Calculated properties

PBEsol gives ordered Sc0.25In0.25Ga0.5N (space group R-3m, rhombohedral) a cell volume per atom of 10.6 Å3/atom.
r²SCAN gives molybdenum(VI) oxide (MoO3) (space group P6322, hexagonal) a cell volume per atom of 11.8 Å3/atom. Experiment gives MoO3 (Pnma) a volume of 12.69 Å³/atom (diffraction).